First-principles data

Ta$_6$GeSi (Pm$\bar{3}$), +1% (110) biaxial strain by DFT-PBEsol → average volume per atom 17 A^3/atom
RbMnTe$_2$ (I$\bar{4}$m2), +3% (001) biaxial strain by PET-OMat-S (machine-learned potential) → average volume per atom 36 A^3/atom
SrTaP$_2$Cl (Ima2), +3.6% (001) biaxial strain by DFT-PBEsol → average volume per atom 23 A^3/atom
TaWMo2P4 (Pmm2), -0.8% biaxial strain in the (001) plane by DFT-PBE → average volume per atom 15 A^3/atom
SiSn (P63mc) by SevenNet-0 (machine-learned potential) → average volume per atom 28 A^3/atom
TaW$_2$Mo$_3$N$_6$ (P3m1), +0.75% (11$\bar{2}$0) biaxial strain by DFT-PBE → average volume per atom 12 A^3/atom
KAg2CoO3 (Pnma) by PBE+U → average volume per atom 19 A^3/atom
SrAg$_2$ZrSn$_2$ (R3m), +1.6% (0001) biaxial strain by DFT-PBEsol → average volume per atom 25 A^3/atom
InY$_2$AlN$_4$ (P3m1), +1% (0001) biaxial strain by DFT-PBEsol → average volume per atom 15 A^3/atom
γ-Nb$_4$N$_3$ by DFT-PBE → average volume per atom 12 A^3/atom
Zr2W3Ti3Si8 (Pmm2), +0.5% uniaxial strain along [001] by DFT-PBE → average volume per atom 16 A^3/atom
ZrTa$_4$C$_5$ (R$\bar{3}$m) by SevenNet-l3i5 (machine-learned potential) → average volume per atom 12 A^3/atom
Mg$_2$SnSiO$_6$ (Cm) by DFT-PBEsol → average volume per atom 12 A^3/atom
InBAlAs3 (Imm2, no. 44) by DFT-PBE → average volume per atom 22 A^3/atom
Ca$_2$TiSiO$_6$ (P4/mmm), -0.75% [001] uniaxial strain by DFT-PBE → average volume per atom 10 A^3/atom [observed: unstrained Ca2TiSiO6 (Fm-3m): volume = 10.17 Å³/atom (diffraction)]
W$_2$AlN$_3$ (P3m1) by PET-OMAD-S (machine-learned potential) → average volume per atom 11 A^3/atom